Calculated properties

Formula & Symmetry & System & Functional & Remark & Result & observed \\
\hline
tetragonal Pb$_{4}$GeSe$_{5}$ (100) & #79 & 9.5 Å thick film & HSE & - & valence band maximum below the vacuum level 4.89 eV & - \\
rhombohedral VTlF$_{2}$ (11$\bar{2}$0) & #166 & 6.5 Å thick film & r2SCAN+D3(BJ)-ATM & - & net magnetic moment μ 0.76 μB per atom & - \\
ZrVO4 & P2/c & neutral Zr-on-V antisite, 24-atom cell & HSE & doubtful & calculated widest DOS gap near the Fermi level E$_{F}$ 2.554 eV & - \\
La2Zn3InAl4 & P-4m2 & neutral Al-on-La antisite, 30-atom cell, from the pure elements & r²SCAN & - & formation enthalpy 3.44 eV & - \\
tetragonal ordered AgAl$_{0.5}$Ga$_{0.5}$S$_{2}$ & #82 & - & GGA-PBEsol & - & longitudinal sound speed in the polycrystalline material 4.824 km s⁻¹; polycrystalline transverse sound velocity 2.212 km s⁻¹; elastic-constant Debye temperature T$_{D}$ 269.9 K & - \\
tetragonal LaNiRuGe$_{2}$ & #119 & neutral antisite Ge on the Ru sublattice, 25-atom supercell, elemental reference states & vdW-DF & doubtful: it includes the strain energy of another functional's geometry & formation enthalpy 1.27 eV & - \\
orthorhombic MgHg$_{2}$Hf$_{3}$Ti$_{3}$Ag$_{3}$ & #35 & - & r²SCAN & - & mean atomic volume 19.1 A^3/atom & - \\
Sb4SeTe5 & R3m & As substituting for Te (site 2 of 5), 6.67% As & r2SCAN+D3(BJ) & - & calculated E$_{LUMO}$ − E$_{HOMO}$ 0.000 eV & - \\
tetragonal Ta$_{5}$Ru (110) & #123 & 9.1 Å thick film & r²SCAN & - & average nearest-neighbor distance ⟨d$_{NN}$⟩ 2.711 Å; film thickness measured between the outermost atomic centers 6.822 Å; shortest nearest-neighbor distance 2.570 Å & - \\
cubic Mg$_{4}$Hf$_{4}$Cu$_{3}$AgIn$_{4}$ & #215 & - & GGA-PBEsol & - & ΔH$_{f}$ -0.06 eV atom⁻¹ & - \\
cubic BaF$_{2}$ (110) & - & 4.3 Å thick film & PBEsol+D3 & doubtful: the pseudopotential, basis or grid may have caused an error & calculated band-gap energy 6.86 eV & bulk BaF2 (Fm-3m): band gap = 10.6 eV (probably a direct gap, at 298 K, by two-photon absorption) \\
tetragonal ordered ZnSn$_{0.5}$Ge$_{0.5}$P$_{2}$ & #82 & - & HSE12s & - & calculated band-gap energy 2.00 eV & - \\
cubic K$_{2}$NaCrH$_{6}$ (110) & #225 & 11.4 Å thick film & GGA-PBEsol & - & γ$_{surf}$ 0.47 J m⁻² & - \\
delta′-Ti2N & I41/amd & In substituting for Ti, 1 in 20 & r²SCAN & - & substitution energy E$_{sub}$ 3.51 eV & - \\
orthorhombic EuPt$_{2}$Si$_{2}$ & #69 & neutral antisite Eu on the Pt sublattice, 30-atom supercell, elemental reference states & PET-OMat-S (machine-learned potential) & - & formation enthalpy 2.61 eV & - \\
rhombohedral Fe$_{6}$Mn$_{2}$Co & #148 & - & r²SCAN & doubtful: the cell isn't fully relaxed & net magnetic moment μ 2.64 μB per atom & - \\
monoclinic Hg$_{7}$Se$_{3}$Te$_{4}$ & #8 & neutral vacant Hg site (site 1 of 7), 42-atom supercell, elemental reference states & N12 & doubtful: it includes the strain energy of another functional's geometry & formation enthalpy 1.63 eV & - \\
antiperovskite Ti$_{3}$InN & - & - & PBEsol+DMFT & - & largest lasting magnetic moment of any d shell in the paramagnetic regime 0.267 μB; largest instantaneous d-shell moment m$_{inst}$ 1.624 μB & - \\
ScTlGeCl6 & P312 & (11-20) surface, 13.4 Å film & HSE & - & calculated lowest direct band-gap energy E$_{dir}$ 4.466 eV & - \\
tetragonal EuCrO$_{4}$ (100) & #141 & 3.6 Å thick film & GGA-PBEsol & - & electron work function 4.35 eV & - \\
tetragonal Ba$_{3}$In$_{2}$O$_{5}$Cl$_{2}$ & #139 & neutral vacant Cl site, 24-site supercell & PBEsol0 & - & calculated widest DOS gap near the Fermi level E$_{F}$ 1.493 eV; calculated E$_{LUMO}$ − E$_{HOMO}$ 0.000 eV & - \\
tetragonal Nb$_{2}$AlSb$_{3}$ & #115 & - & GGA-PBEsol & - & DOS near E$_{F}$ (about ±0.4 eV) 0.287 states/eV per atom & - \\
hexagonal AuAg (11$\bar{2}$0) & #187 & 7.1 Å thick film & GGA-PBEsol & - & γ$_{surf}$ 1.22 J m⁻² & - \\
trigonal Ba$_{3}$LaFe$_{2}$O$_{9}$ & #164 & neutral vacant Ba site (12-fold site), 30-site supercell & PBEsol+DMFT & - & largest lasting magnetic moment of any d shell in the paramagnetic regime 3.024 μB; largest instantaneous d-shell moment m$_{inst}$ 3.271 μB & - \\